DFT results

Hg3Mg2OTe4 [R3m] was studied in r²SCAN, where its formation enthalpy equals -0.4 eV atom⁻¹.

NiAs-type SnCu [P63/mmc] was studied in BEEF-vdW, where its calculated bandgap energy equals 0.0 eV.

Within GGA-PBEsol, Ge2Mg3PtZn3 [P-62m] is found to have a formation enthalpy of -0.3 eV atom⁻¹.

PtSe [R3m] (+1% (0001) biaxial strain) was studied in r²SCAN, where its lowest optical-branch frequency at the BZ center (negative for an imaginary mode) equals 77.42 cm-1.

delafossite AgAlO2 [R-3m] (+0.8% (0001) biaxial strain) was studied in r²SCAN, where its a-axis length equals 2.902 Å, its cell parameter along the c axis equals 18.34 Å, its density equals 6.212 g cm⁻³, its mean nearest-neighbor separation equals 1.971 Å, its minimum first-shell coordination distance d_min of O equals 1.925 Å and its longest O–X distance (X = first-shell neighbor) equals 2.109 Å. Measurements on unstrained AgAlO2 (R-3m) find a = 2.89, c = 18.27 Å.

Within HSE06, AlVPd2 [P4/mmm] is found to have a calculated bandgap energy of 0.0 eV.

anatase O2Ti [I4_1/amd] (-1.6% (001) biaxial strain) was studied in GGA-PBEsol, where its lowest optical-branch frequency at the BZ center (negative for an imaginary mode) equals 148.7 cm-1, its average κL at 300 K equals 8.701 W/mK, its κph(300 K) perpendicular to the c axis equals 10.37 W/mK, its κph ∥ c at 300 K equals 5.362 W/mK and its orientation-averaged phonon thermal conductivity at 300 K for isotopically pure material equals 8.727 W/mK. In the lab, O2Ti (I41/amd) shows a thermal conductivity of 13.9 W/(m K) (film, 345 nm, in the basal plane, 295 K, beam-offset time-domain thermoreflectance) and a thermal conductivity of 4.3 W/(m K) (film, 345 nm, along c, 295 K, time-domain thermoreflectance). In the lab, O2Ti (anatase, I41/amd) shows a thermal conductivity of 5.7 W/(m K) (300 nm polycrystalline sputtered film, through-thickness, electrical conductivity below 3 S/m, pulsed light heating thermoreflectance).

Within HSE06, AlAs3In3P [Pmm2] is found to have a calculated direct band gap of 1.031 eV.